Simulation summary

compound; symmetry; case; method; cell volume per atom [A^3/atom]; observed
bismuth-I; -; at 2 GPa; DFT-LDA; 32.4; Bi (R-3m) at ambient pressure: volume 34.99 Å³/atom (4 K, diffraction)
cubic Laves phase Au2Pb; -; -; GGA-PBEsol; 21.0; volume 20.75 Å³/atom (diffraction)
elpasolite Cs2NaInF6; -; -; PET-OMAD-S (machine-learned potential); 17.5; volume 17.65 Å³/atom (diffraction)
cubic magnesium oxide; Fm-3m, No. 225; -; PET-OMAD-S+D3(BJ) (machine-learned potential); 9.1; volume 9.31 Å³/atom (296 K, diffraction)
fcc iridium; Fm-3m, No. 225; -; r²SCAN; 14.3; volume 14.15 Å³/atom (diffraction)
beta′-CuZn; -; +2% biaxial strain in the (111) plane; GGA-PBEsol; 12.7; unstrained CuZn (Pm-3m): volume 12.77 Å³/atom (diffraction)
CdAs2O6; P-31m; at 3 GPa; GGA-PBEsol; 11.0; CdAs2O6 (P-31m) at ambient pressure: volume 10.91 Å³/atom (293 K, diffraction)
tetragonal NbCu; I41/amd, No. 141; -; PET-MAD-S 1.6 (machine-learned potential); 15.1; -
hcp thallium; -; -; GGA-PBEsol; 28.7; volume 28.57 Å³/atom (297 K, diffraction)
antifluorite lithium telluride; -; at 3 GPa; WC; 20.8; Li2Te (Fm-3m) at ambient pressure: volume 22.93 Å³/atom (diffraction)
zincblende zinc telluride; -; at 2 GPa; PET-OMAD-S (machine-learned potential); 27.0; ZnTe (F-43m) at ambient pressure: volume 28.22 Å³/atom (diffraction)
half-Heusler LuPtSb; -; -; DFT-LDA; 21.7; -
trigonal Ru2IrNi; P3m1, No. 156; -; MACE-MPA-0 (machine-learned potential); 13.4; -
NaCl-type calcium selenide; -; -; GGA-PBEsol; 25.3; -
In2AlSb3; I-4m2; -; PET-MAD-S 1.6+D3(BJ) (machine-learned potential); 32.5; -
tetragonal Ge2SiC; P-4m2, No. 115; -3% uniaxial strain along [001]; r²SCAN; 16.2; -
AlB2-type titanium diboride; P6/mmm, No. 191; -1.2% uniaxial strain along [1-100]; r²SCAN; 8.4; unstrained TiB2 (P6/mmm): volume 8.59 Å³/atom (diffraction)
NbP2; C2/m; -; PET-OMAD-S (machine-learned potential); 15.6; -
cubic niobium; Im-3m, No. 229; -; DFT-LDA; 17.1; volume 17.98 Å³/atom (diffraction)
cubic lithium iodide; Fm-3m, No. 225; -; GGA-PBEsol; 25.9; volume 27.00 Å³/atom (diffraction)
zincblende cadmium selenide; -; at 4.5 GPa; PET-OMat-S (machine-learned potential); 27.5; CdSe (P63mc) at ambient pressure: volume 28.05 Å³/atom (diffraction)
sudburyite (palladium antimonide); P63/mmc, No. 194; -; GGA-PBEsol; 20.2; volume 20.10 Å³/atom (diffraction)
hcp cadmium; P63/mmc, No. 194; +1.5% biaxial strain in the (10-10) plane; RPBE+D3; 24.0; unstrained Cd (P63/mmc): volume 21.59 Å³/atom (diffraction)
tetragonal Ca2ZnN2; I4/mmm, No. 139; -; GGA-PBEsol; 15.7; volume 16.26 Å³/atom (diffraction)